Calculated properties

- HfTe2 (P-3m1, trigonal), neutral vacant tellurium site (Va_Te), in the hafnium-rich limit, using a cell of 27 atoms: r2SCAN (remark: doubtful: it includes the strain energy of another functional's geometry) formation enthalpy 1.5 eV
- Au2WS4 (P-42m, tetragonal), freestanding sheet, 2L: MACE-MPA-0+D3(BJ) (machine-learned potential) cleavage energy 0.5 J/m^2
- CdNiTiTe4 (R3m, rhombohedral): rev-vdW-DF2 ΔEf -0.3 eV/atom
- HfZr3CN3 (Pmmm), neutral Hf vacancy, 32-atom cell, from the pure elements: r2SCAN formation enthalpy 3.0 eV
- ordered Hf0.75Zr0.25O2 (I-42m, tetragonal), neutral vacant oxygen site (Va_O) (10-fold site), 24-atom supercell, referenced to the pure elements: PBEsol formation enthalpy 6.2 eV
- TiSiN2O (Cc, monoclinic): r2SCAN (remark: doubtful) orientationally averaged effective hole mass (harmonic average) 2.435 mₑ
- ordered W0.5Mo0.5Si2 (P21/m, monoclinic), neutral oxygen interstitial defect (O_i), 24 atoms per supercell: PBE DOS within ~0.4 eV of EF 0.174 states/eV per atom
- rutile GeO2 (P42/mnm, tetragonal): MACE-MPA-0 (machine-learned potential) ΔEf -1.8 eV/atom [expt.: formation enthalpy -580.2 kJ/mol, or -2.0045 eV/atom (crII, 298.15 K)]
- Ti4InC2Sb (P-6m2), (11-20) surface, 4.8 Å film: PET-MAD-S 1.6 (machine-learned potential) surface energy γ 2.1 J/m^2
- SrTiO3 (Amm2, orthorhombic), niobium at the titanium position (Nb_Ti), doped with 16.7% niobium: PBEsol cell parameter a 3.919 angstrom, lattice constant b 5.537 angstrom, length of lattice vector c 5.541 angstrom, average distance from the impurity site to the 6 nearest atoms 1.969 angstrom, ΔV/V (per-atom volumes) 1.510 %
- rock-salt InN (Fm-3m, cubic), (110) surface plane, 11.7 Å thick film: PBE E_vac − EF 4.5 eV
- ZrGe2Si3N8 (Pm, monoclinic): r2SCAN relative permittivity εr (electronic contribution, averaged over directions) 4.836, zero-frequency electronic refractive index (directional average) 2.199
- InSbSe3 (R3m), sheet, 1 layer: HSE06@PBE (remark: doubtful) VBM depth below vacuum 6.0 eV
- CuPt (P4/mmm): LDA atomic volume 13 Å³ per atom
- ordered Cs2Te0.5Se2.5 (Cm, monoclinic): PBE calculated bandgap 0.8 eV
- HfZrTiN3 (I4mm), neutral Hf-on-Ti antisite, 30-atom cell: PBEsol mean outward NN displacement Δr around the defect 0.017 angstrom, maximum host-atom displacement Δr_max 0.051 angstrom
- Nb2AlC MAX phase (P63/mmc): PBEsol DOS within ~0.2 eV of EF 0.402 states/eV per atom
- ordered MgSn0.5Si0.5N2 (I-4, tetragonal), (100) surface plane, 4.7 Å thick film: PBE mean nearest-neighbour distance 1.904 angstrom, film thickness t from the outermost nuclear positions 2.543 angstrom, shortest interatomic distance d_min 1.750 angstrom
- InGa2Al3P6 (P31m): PET-MAD-S 1.6 (machine-learned potential) ΔEf -0.6 eV/atom
- half-Heusler LiZnN, neutral nitrogen self-interstitial (N_i), 48 atoms per supercell: PBE+D3 net spin magnetisation per cell 1.074 μB, largest local spin magnetic moment μ_spin 0.426 μB
- TiGe2SiO8 (Pmmn, orthorhombic): SCAN calculated bandgap 2.2 eV
- ScGaO3 (C2/m, monoclinic), (100) surface plane, 19.0 Å thick film: PBE mean nearest-neighbour distance 1.906 angstrom, film thickness t from the outermost nuclear positions 16.86 angstrom, shortest interatomic distance d_min 1.842 angstrom
- CsKO (F-43m, cubic), (110) surface plane, 11.7 Å thick film: r2SCAN VBM depth below vacuum 2.2 eV
- ordered Hf0.5Zr0.5N (P4/mmm, tetragonal), (110) surface plane, 6.8 Å thick film: LDA DOS within ~0.2 eV of EF 0.317 states/eV per atom
- Sn2PbCdZnSe5 (Cm, monoclinic): AM05 (remark: doubtful: it includes the strain energy of another functional's geometry) energy of mixing ΔE_mix (reference states: Pb3CdZnSe5 and Sn3CdZnSe5, both in space group Cm) 0.403 meV per atom
- RhCo4 (I4/m, tetragonal): PET-OMat-S (machine-learned potential) Hill-averaged shear modulus GH 83.01 GPa, Young's modulus (Voigt–Reuss–Hill average) 208.7 GPa, elastic tensor component C11 233.5 GPa, elastic tensor component C12 83.46 GPa, elastic tensor component C13 113.9 GPa, elastic tensor component C33 200.4 GPa
- PtZnAl4, slab cut parallel to the (100) plane, ≈9 Å thick, Al → In substitution at the outermost Al sites: PBE E_vac − EF 4.0 eV
- tetragonal ZrO2, (100) surface plane, 8.9 Å thick film: optB88-vdW VBM depth below vacuum 5.6 eV
- Hf4CN (Cmmm, orthorhombic), (010) surface plane, 7.6 Å thick film: PBEsol DOS within ~0.2 eV of EF 0.825 states/eV per atom
- CaBGeP, slab cut parallel to the (100) plane, ca. 8 Å thick, in the ordered crystal's own setting, outermost Ge sites occupied by Si: PBE DOS within ~0.2 eV of EF 0.255 states/eV per atom
- SnSi2CGe2 (Imm2, orthorhombic): PBE ΔEf 0.2 eV/atom
- ThTe2I2 (C2/m): rVV10 atomic volume 40 Å³ per atom [expt.: volume 39.44 Å³/atom (diffraction)]